First-principles data

Crystal	Symmetry	Case	experiment	Method	Remark	Result
YSn2	Cmcm	-	-	PBEsol	-	computed band gap 0.00 eV
CV	Cmcm	using the VB cell parameters	-	PBEsol	-	average DOS within approximately ±0.2 eV of the Fermi level 0.760 states/eV per atom; mean Fermi velocity ⟨v_F⟩ 3.695 10⁵ m/s
brannerite-type O6V2Zn	-	-2% uniaxial deformation along [001]	unstrained O6V2Zn (C2/m): smallest direct gap = 2.6 eV (powder, diffuse reflectance)	mBJ	-	computed minimum direct band gap 2.619 eV
AlO2SY	P4mm	-2.4% (001) biaxial strain	-	HSE06	-	a 3.555 Å; unit-cell edge length c 5.555 Å; crystal density 4.256 g cm⁻³; mean NN distance 2.023 Å; minimum distance from Al to its nearest neighbors 1.861 Å; maximum first-shell bond length around aluminum 1.861 Å
Al5As6In2P	R3m	-	-	MACE-MPA-0 (machine-learned potential)	-	formation enthalpy -0.40 eV atom⁻¹
LiHfPd2	Fm-3m	-	-	HSE06	-	formation enthalpy -0.70 eV atom⁻¹
Al4CO4	Cmc21	sheared by +4.5% between the [010] and [100] axes	-	PET-OMat-S+D3(BJ) (machine-learned potential)	-	strain-induced change in total energy 4.857 meV/atom; stress in shear 2.753 GPa
O7SrTi3	P21/m	+2% uniaxial deformation along [100]	-	MACE-MPA-0 (machine-learned potential)	-	cell volume per atom 12.8 A^3/atom
C22H10Cl4N2	P-1	at 1.5 GPa	-	rVV10	-	electron effective mass 1.53 m_e
Hf8Ni4As3P	Cm	+0.75% biaxial strain in the (001) plane	-	rev-vdW-DF2	-	average DOS within approximately ±0.4 eV of the Fermi level 0.662 states/eV per atom
SrMg2NiF8	P2/m	-	-	PBEsol	-	formation enthalpy -3.08 eV atom⁻¹
LuAlB2O6	R-3	+2.4% biaxial strain in the (0001) plane, other dimensions held	-	r2SCAN	-	median optical transition energy E_med 11.87 eV; strain-induced change in total energy 16.24 meV/atom; average in-plane stress (tensile positive) 11.71 GPa
CH7Ga3O	P-1	-	-	MS-B86bl	doubtful	electron effective mass 2.93 m_e
Ru2NiAl	Fm-3m	-	-	HSE06	doubtful: it includes the strain energy of another functional's geometry	formation enthalpy -0.21 eV atom⁻¹
BaO3Si	R-3m	-	-	BLYP	-	computed band gap 2.74 eV
HHgO	C2/m	-	-	HSE06+D3(BJ)	-	computed band gap 0.75 eV
CoGa2Hf	Cmcm	+2% (100) biaxial strain	-	r2SCAN	-	maximum first-shell bond length around cobalt 2.849 Å; strain perpendicular to the (100) plane -1.863 %
CS14	R-3m	at 2 GPa	CS14 (R-3m) at ambient pressure: volume = 25.30 Å³/atom (diffraction)	SevenNet-0+D3(BJ) (machine-learned potential)	-	cell volume per atom 22.4 A^3/atom
NaCuCdS2	P3m1	at 1.5 GPa	-	HSE06	-	electron effective mass 0.21 m_e
FeNiTe	P-3m1	-	-	PBEsol+DMFT	-	largest long-lived d-shell local moment in the paramagnetic state 2.270 Bohr magnetons; largest instantaneous d-shell moment m_inst 2.570 Bohr magnetons
AlInLi2SSe3	P1	-	-	HSE06	-	cell volume per atom 23.8 A^3/atom
Au2Cd3Y3	P-62m	-	-	SCAN	-	computed band gap 0.00 eV
Ag3NiPt3Sn	Amm2	-	-	PBEsol+DMFT	-	computed band gap 0.00 eV
Co2Cu3Pt3	Pm	-	-	EAM (force field)	without LO-TO splitting	highest-frequency Γ mode without LO–TO splitting 261 cm^-1
BInP2	P-4m2	-	-	MACE-MPA-0 (machine-learned potential)	-	G_VRH 22.87 GPa; Hill Young's modulus E_H 62.69 GPa; elastic constant C11 121.7 GPa; elastic constant C12 32.67 GPa; elastic constant C13 75.90 GPa; elastic constant C33 143.5 GPa
CrNi2Rh	F222	-2.4% (001) biaxial strain	-	PBEsol	doubtful: it relaxed to a cell whose proportions differ from the given one's by over 8%	net magnetization 0.00 μB/atom
As4Hf3Rh4Ti	Pm	-	-	optB88-vdW	doubtful: it includes the strain energy of another functional's geometry	formation enthalpy -0.89 eV atom⁻¹
CGe4Pb4Sn	I-4m2	-	-	SevenNet-l3i5 (machine-learned potential)	-	G_VRH 10.64 GPa; Hill Young's modulus E_H 29.81 GPa; elastic constant C11 68.25 GPa; elastic constant C12 43.24 GPa; elastic constant C13 42.13 GPa; elastic constant C33 62.20 GPa
YCuSTe	R-3m	-	-	r2SCAN+rVV10	-	crystal density 5.338 g cm⁻³; mean NN distance 2.590 Å; a 4.389 Å; unit-cell edge length c 34.92 Å; mean bond length between the Cu site and its 4 nearest neighbours 2.578 Å
cubic CTi	-	-	volume = 10.13 Å³/atom (diffraction)	GFN1-xTB (tight binding)	-	cell volume per atom 9.8 A^3/atom
MgO3Si	P21/c	+1% (100) biaxial strain	-	EV93	-	electron effective mass 0.45 m_e
BiAsSe3	R3m	-	-	r2SCAN+D4	-	hole conductivity effective mass (directional harmonic mean) 0.916 m_e